Simulation summary

Within PBEsol, Cs3KAu2P2 (space group Pm) is found to have a calculated minimum vertical band gap of 0.764 eV. CdGeO5Si (space group C2/c) was studied in HSE06, where its calculated minimum vertical band gap equals 3.977 eV. Al5As3Sb2 (space group Imm2) (+3% biaxial strain parallel to (001)) was studied in HSE06, where its calculated minimum vertical band gap equals 1.462 eV. CoGaRuTi (space group F-43m) (at a pressure of 2 GPa) was studied in HSE06 (remark: doubtful), where its calculated minimum vertical band gap equals 0.459 eV. Within HISS, CdSeTe4Zn4 (space group R3m) is found to have a calculated minimum vertical band gap of 1.611 eV, a hole effective mass (harmonic mean over directions) of 0.331 mₑ, a G_VRH of 24.05 GPa, a Young's modulus (Voigt–Reuss–Hill average) of 62.43 GPa, an elastic stiffness constant C11 of 86.86 GPa and an elastic stiffness constant C12 of 34.15 GPa. As4Ga5Sb (space group R3m) was studied in HSE06, where its calculated minimum vertical band gap equals 0.410 eV. Within LDA, InGaSSe (space group P3m1) (+1.5% biaxial strain in the (0001) plane, other dimensions held) is found to have a calculated minimum vertical band gap of 0.336 eV. AlGaIn4P4Sb2 (space group P1) was studied in M06-SX, where its calculated minimum vertical band gap equals 0.887 eV. LuSc3S4F4 (space group I4mm) (+2.25% biaxial strain in the (110) plane, other dimensions held) was studied in HSE06, where its calculated minimum vertical band gap equals 1.748 eV, its ΔE vs. the undeformed cell equals 11.23 meV atom⁻¹ and its ⟨σ∥⟩ (tension positive) equals 5.207 GPa. PSbZn (space group I212121) (in the ZnAsP lattice) was studied in r2SCAN+SOC, where its calculated minimum vertical band gap equals 0.959 eV. Within HSE06, NaRbS (space group P-6m2) is found to have a calculated minimum vertical band gap of 2.837 eV. Li2HfCl6 (space group R-3) was studied in DD-r2SCANH, where its calculated minimum vertical band gap equals 7.511 eV. Within r2SCAN+SOC, LuNbS4 (space group P2/c) is found to have a calculated minimum vertical band gap of 1.064 eV. Ga3PSb2 (space group Imm2) was studied in AM05, where its calculated minimum vertical band gap equals 0.162 eV. wurtzite MgTe (space group P63mc) (+4.5% shear strain between [11-20] and [1-100]) was studied in revPBE0, where its calculated minimum vertical band gap equals 3.953 eV. When unstrained MgTe (β, wurtzite, P63mc) is measured, the band gap is 3.49 eV (direct). CuAu-ordered AlGaN2 (at a pressure of 8 GPa) was studied in HSE06@PBE, where its calculated minimum vertical band gap equals 4.520 eV. Ba3O4Pt (space group I4/mmm) was studied in PBEsol, where its calculated minimum vertical band gap equals 1.718 eV. Within PBEsol, MgLa2SnO6 (space group R-3) (+2.4% uniaxial strain along [0001]) is found to have a calculated minimum vertical band gap of 4.334 eV. KLiNaSe4V (space group I-4) was studied in HSEsol, where its calculated minimum vertical band gap equals 1.857 eV. Within LDA, AlB2N2P (space group I-4m2) is found to have a calculated minimum vertical band gap of 1.313 eV. BBaLiSe3 (space group C2/m) (at a pressure of 6 GPa) was studied in HSE06, where its calculated minimum vertical band gap equals 2.089 eV. Within r2SCAN+D3(BJ), Cs2Pd2PtSe4 (space group Fmmm) (-1.5% biaxial strain parallel to (010)) is found to have a calculated minimum vertical band gap of 1.341 eV. Within rSCAN, cesium lead tribromide (CsPbBr3) (space group R-3c) (-3% biaxial strain parallel to (0001)) is found to have a calculated minimum vertical band gap of 2.163 eV. Within HSE06, FLuO3Se (space group P21/m) is found to have a calculated minimum vertical band gap of 5.645 eV. Within MN12-SX, Al3As2P (space group Imm2) (at a pressure of 2 GPa) is found to have a calculated minimum vertical band gap of 2.324 eV. Within revPBE0, CdSe2Te2Zn3 (space group Cm) (+3.6% biaxial strain parallel to (001)) is found to have a calculated minimum vertical band gap of 2.002 eV. yttrium mononitride (YN) (space group P63/mmc) (+1.5% shear deformation between [1-100] and [11-20]) was studied in DD-r2SCANH, where its calculated minimum vertical band gap equals 2.230 eV. Experimentally, unstrained YN (Fm-3m) has a smallest direct gap of 1.45 eV (powder, optical absorption edge). Within LDA, wakefieldite (yttrium orthovanadate) is found to have a calculated minimum vertical band gap of 2.851 eV. In the lab, it shows an optical gap of 4.0 eV (absorption edge, approximate). HfS2Se4Zr2 (space group P3m1) was studied in GLLB-SC, where its calculated minimum vertical band gap equals 1.761 eV. magnesium orthotitanate (Mg2TiO4) (space group Imma) was studied in GW (G₀W₀@PBEsol), where its calculated minimum vertical band gap equals 6.498 eV. Within HISS+SOC, Ba2LaNbO6 (space group R-3) (+1.6% biaxial strain parallel to (0001)) is found to have a calculated minimum vertical band gap of 5.386 eV. Within HSE06, CdS2Sn (space group C2/m) (+2.4% biaxial strain parallel to (001)) is found to have a calculated minimum vertical band gap of 1.049 eV.